Formula & Symmetry & Case & Functional & Remark & Result & expt. \\
\hline
wurtzite magnesium telluride & - & - & DFT-PBE & - & volume 34.4 Å³ per atom & volume 32.42 Å³/atom (diffraction) \\
8H-silicon carbide & P6$_{3}$mc & +1% uniaxial strain along [1-100] & DFT-PBE & - & mean transverse strain -0.139 % & - \\
cubic cesium sodium indium chloride & Fm-3m & - & GLLB-SC & doubtful & hole mass (harmonic mean over directions) 1.945 m_e & - \\
rosiaite-type NiSb2O6 & P-31m & - & DFT-PBEsol & - & density 6.492 g/cm³; mean distance to the nearest neighbour 2.018 Å; lattice constant a 5.184 Å; lattice constant c 4.376 Å; mean distance from the Sb site to its 6 nearest neighbours 2.007 Å & a = 5.076, c = 4.533 Å (powder XRD) \\
rock-salt titanium nitride & Fm-3m & -2% uniaxial strain along [001] & PBE+D3(BJ)-ATM & without LO-TO splitting & highest zone-center phonon 594 cm⁻¹ & - \\
CdZnO2 & R3m & +2% biaxial strain in the (0001) plane & PET-OMat-S (machine-learned potential) & without LO-TO splitting & highest zone-center phonon 500 cm⁻¹ & - \\
cubic Bi1 Ca1 Li1 & F-43m & - & MACE-MPA-0 (machine-learned potential) & - & longitudinal speed of sound in a polycrystal 3.246 km/s; transverse speed of sound in a polycrystal 1.727 km/s; elastic Debye temperature 182.9 K & - \\
tetragonal Fe1 In1 Mo1 & I4mm & - & PET-OMat-S (machine-learned potential) & - & formation energy 0.20 eV per atom & - \\
monoclinic ordered Sn$_{0.5}$Si$_{0.5}$O$_{2}$ & C2 & +3% biaxial strain in the (010) plane & MACE-MPA-0 (machine-learned potential) & - & volume 19.6 Å³ per atom & - \\
orthorhombic Mo1 S9 W2 & Cmmm & - & DFT-r2SCAN & - & volume 27.6 Å³ per atom & - \\
WTi3C4 & R-3m & -2% biaxial strain in the (0001) plane & PET-OMat-S (machine-learned potential) & - & volume 10.0 Å³ per atom & - \\
monoclinic ordered TiTa$_{0.5}$Nb$_{0.5}$W$_{2}$ & P2/m & - & PET-OMat-S (machine-learned potential) & without LO-TO splitting & highest zone-center phonon 256 cm⁻¹ & - \\
Bi4AsO4I & C2/m & +2.25% uniaxial strain along [100] & DFT-PBEsol & - & energy relative to the unstrained cell 2.775 meV/atom; uniaxial stress, positive in tension 2.005 GPa & - \\
rhombohedral Li1 S2 Sc1 & R-3m & -2% biaxial strain in the (0001) plane & DFT-PBEsol & - & strain normal to the (0001) plane 1.196 % & - \\
PdCuSnBi & Pmm2 & - & DFT-PBEsol & doubtful: it includes the strain energy of another functional's geometry & formation energy -0.17 eV per atom & - \\
rhombohedral Cl1 Lu1 P1 Y1 & R3m & - & DFT-PBEsol & - & formation energy -1.57 eV per atom & - \\
hexagonal Co1 Pd1 & P-6m2 & - & DFT-PBEsol & - & magnetic moment 1.13 μB per atom & Co1 Pd1 (alloy, Fm-3m): saturation moment per atom 1.165 μB (magnetic induction) \\
cubic Ag3 Nb1 S4 & P-43m & - & DFT-r2SCAN & - & bulk modulus 25 GPa & - \\
rhombohedral Al1 Fe1 O3 & R32 & at 4 GPa & DFT-PBEsol & - & volume 9.0 Å³ per atom & Al1 Fe1 O3 (Pna21) at ambient pressure: volume 9.82 Å³/atom (30 K, diffraction) \\
Sn1 Te4 Zr1 & - & free-standing 2D crystal & DFT (LDA) & - & formation energy -0.37 eV per atom & - \\
tetragonal Ti1 W1 & P4/mmm & - & PW91 & - & calculated band gap 0.00 eV & - \\
tetragonal Co3 Fe7 Ni1 Pd3 & P4mm & +3.6% biaxial strain in the (001) plane, other dimensions held & MACE-MPA-0 (machine-learned potential) & - & energy relative to the unstrained cell 33.65 meV/atom; mean in-plane stress, positive in tension 11.06 GPa & - \\
shandite Co$_{3}$Sn$_{2}$S$_{2}$ & - & - & DFT-PBE & - & largest spin moment on one atom 0.358 μB & ordered moment 0.3 μB (rhombohedral shandite, for Co, earlier transport measurements as cited) \\
AlB2-type molybdenum diboride & - & - & DFT-PBEsol & - & elastic constant C13 246.2 GPa; elastic constant C33 412.2 GPa; elastic constant C44 161.4 GPa; Poisson's ratio (Hill average) 0.274; longitudinal speed of sound in a polycrystal 8.529 km/s; transverse speed of sound in a polycrystal 4.755 km/s & - \\